Simulation summary

PdRuSi2 (P21)
functional: PET-OMat-S (machine-learned potential)
remark: without LO-TO splitting
ω_max(Γ): 376 cm^-1

akimotoite (MgSiO3) (R-3), +1.5% biaxial strain in the (0001) plane
functional: r2SCAN
remark: without LO-TO splitting
ω_max(Γ): 780 cm^-1
measured: unstrained MgSiO3 (R-3): highest zone-centre phonon 802 cm⁻¹ (powder, 293 K, Raman spectroscopy)

Bi2S3 (R-3m)
functional: LDA
remark: without LO-TO splitting
ω_max(Γ): 272 cm^-1

beta-InSe (P63/mmc), +1.6% biaxial strain in the (0001) plane
functional: LDA
remark: without LO-TO splitting
ω_max(Γ): 222 cm^-1
measured: unstrained InSe (P63/mmc): highest zone-centre phonon 227 cm⁻¹ (micro-Raman at room temperature)

AlAs, -3% biaxial strain parallel to (001)
functional: GFN1-xTB (tight binding)
remark: without LO-TO splitting
ω_max(Γ): 358 cm^-1
measured: unstrained AlAs (zinc blende, F-43m): highest zone-centre phonon 363 cm⁻¹ (Raman)

Ba2F3N3Ti2 (Cm)
functional: PET-MAD-S 1.6 (machine-learned potential)
remark: without LO-TO splitting
ω_max(Γ): 856 cm^-1

AgAsCa (P-62m), +1.6% biaxial strain parallel to (0001)
functional: PBE
remark: without LO-TO splitting
ω_max(Γ): 218 cm^-1

Al2Co2Cu (I4/mmm)
functional: PBEsol
remark: without LO-TO splitting
ω_max(Γ): 318 cm^-1

ordered In0.5Ga0.5As (P3m1), -3% biaxial strain in (10-10), no Poisson relaxation
functional: PET-OMat-S (machine-learned potential)
remark: without LO-TO splitting
ω_max(Γ): 252 cm^-1

ScAlO3 (C2/m)
functional: MACE-MPA-0 (machine-learned potential)
remark: without LO-TO splitting
ω_max(Γ): 727 cm^-1

B2CoFe (Pmn21)
functional: PET-OMat-S (machine-learned potential)
remark: without LO-TO splitting
ω_max(Γ): 731 cm^-1

zinc-blende Si0.5Ge0.5
functional: r2SCAN
remark: without LO-TO splitting
ω_max(Γ): 416 cm^-1
measured: Si0.5Ge0.5 (diamond-type random alloy, Fd-3m): highest zone-centre phonon 490 cm⁻¹ (film, 300 K, Raman scattering)